First-principles data

AgAlSe2 (P-4m2) / HSE / theoretical electronic band gap 1.84 eV; vs experiment: AgAlSe2 (chalcopyrite, I-42d): band gap = 2.55 eV
Cu<sub>2</sub>ScMg (P4/mmm, no. 123) / PBEsol+SOC / theoretical electronic band gap 0.00 eV
Ga<sub>3</sub>NAs<sub>2</sub> (I-4m2, no. 119) / MS-PBEl / theoretical electronic band gap 0.00 eV
LaPdGe2Si (I4mm), +2% biaxial strain in the (100) plane, other dimensions held / DFT-LDA / theoretical electronic band gap 0.00 eV
Y6MoO12 (R-3), -1.5% uniaxial strain along [11-20] / HSE / theoretical electronic band gap 3.63 eV
pseudocubic Si<sub>3</sub>P<sub>4</sub> (P-43m, no. 215), -0.75% biaxial strain in the (110) plane / LMBJ / theoretical electronic band gap 0.69 eV
Hg4SSe3 (Pmmm) / GGA-PBEsol / theoretical electronic band gap 0.00 eV
ruthenium monosilicide (RuSi) (Pnma, no. 62) / OFR2 / theoretical electronic band gap 0.00 eV; vs experiment: RuSi (P213): band gap = 0.26 eV (electrical transport)
Co<sub>2</sub>TaTiSi<sub>2</sub> (Amm2, no. 38), -3.6% biaxial strain in the (010) plane / rev-vdW-DF2 / theoretical electronic band gap 0.00 eV
WMoOF<sub>8</sub> (Cm, no. 8) / HSE (remark: doubtful: the cells may be in different spin or electronic states, so their differences needn't come from the stated change) / theoretical electronic band gap 2.09 eV
Mg2LaHgP3 (P63/mmc), +2.4% uniaxial strain along [11-20] / HSE / theoretical electronic band gap 0.45 eV
PtPdNa<sub>4</sub>Se<sub>4</sub> (Cm, no. 8) / GGA-PBEsol / theoretical electronic band gap 0.60 eV
ZrGe (Pnma) / BLYP / theoretical electronic band gap 0.00 eV; vs experiment: band gap = 0 eV (metallic, no gap)
ordered In<sub>0.5</sub>Ga<sub>0.5</sub>S (Pmn2<sub>1</sub>, no. 31), -0.8% uniaxial strain along [010] / HSE / theoretical electronic band gap 2.87 eV
Si<sub>4</sub>C<sub>3</sub>Ge (P-43m, no. 215), +3% biaxial strain in the (001) plane, other dimensions held / r2SCAN+D3(BJ) / theoretical electronic band gap 0.00 eV
RhIrMg<sub>4</sub>Ge<sub>2</sub> (P-6m2, no. 187) / HISS / theoretical electronic band gap 0.00 eV
ZrNa<sub>2</sub>Rb<sub>2</sub>S<sub>3</sub>Se (P1, no. 1) / r²SCAN / theoretical electronic band gap 3.37 eV
barium fluorotitanate (BaTiF<sub>6</sub>) (Cmme, no. 67), on the lattice of BaZrF6 / HSE / theoretical electronic band gap 6.07 eV
TiLaNaO<sub>4</sub> (P4/nmm, no. 129) / r²SCAN / theoretical electronic band gap 3.02 eV
ordered Mg<sub>0.5</sub>Zn<sub>0.5</sub>S (R3m, no. 160) / PBEsol+D3(BJ) / theoretical electronic band gap 2.59 eV
TaTiRu3Co3 (P4mm) / TM / theoretical electronic band gap 0.00 eV
LiZr<sub>2</sub>S<sub>4</sub> (P2/m, no. 10), on the lattice of Zr2InS4 / GGA-PBEsol / theoretical electronic band gap 0.00 eV
Ba<sub>2</sub>Sb<sub>2</sub>S<sub>5</sub> (P2<sub>1</sub>/c, no. 14) / GGA-PBEsol / theoretical electronic band gap 1.15 eV
LaTeCl (Pnma) / evGW0@r2SCAN / theoretical electronic band gap 2.32 eV
Bi<sub>2</sub>LaO<sub>4</sub>I (P4/mmm, no. 123) / r²SCAN / theoretical electronic band gap 1.59 eV
CsPbAlCl6 (P312) / HSE / theoretical electronic band gap 5.02 eV
ordered HgTeSe<sub>0.5</sub>S<sub>1.5</sub> (Cm, no. 8) / HLE16 / theoretical electronic band gap 0.74 eV
ZrNbAl6 (Cmmm) / HISS+SOC / theoretical electronic band gap 0.00 eV
HgCu<sub>2</sub>SiSeTe<sub>3</sub> (Cm, no. 8) / GGA-PBEsol / theoretical electronic band gap 0.00 eV
MoSbBi (I4/mmm, no. 139), at 2 GPa / vdW-DF-cx / theoretical electronic band gap 0.00 eV
MgC2 (P42/mnm) / HSE / theoretical electronic band gap 3.73 eV
MoAu3 (P63/mmc) / HSEsol+SOC / theoretical electronic band gap 0.00 eV